Crystal, Symmetry, Method, V/N [Å³/atom], experiment
O4RuTi, "Cmmm, orthorhombic", DFT-r2SCAN, 10.6, -
Ge4Hf4Ni, "C2/m, monoclinic", DFT-r2SCAN, 17.1, -
Ni7PtSi8, "P-1, triclinic", DFT-r2SCAN, 12.3, -
Ba2PdO3, Immm, r2SCAN+rVV10, 17.3, volume 17.39 Å³/atom (diffraction)
ordered Mg0.25Cd0.5Zn0.25Te, "I-4, tetragonal", rev-vdW-DF2, 33.4, -
Ca4Ge7O28TiZr4, "P1, triclinic", DFT-r2SCAN, 13.5, -
BaF10Te2, "C2/c, monoclinic", r2SCAN+rVV10, 14.7, -
La12Y11InO24(O2)12, Cm, DFT-r2SCAN, 14.1, -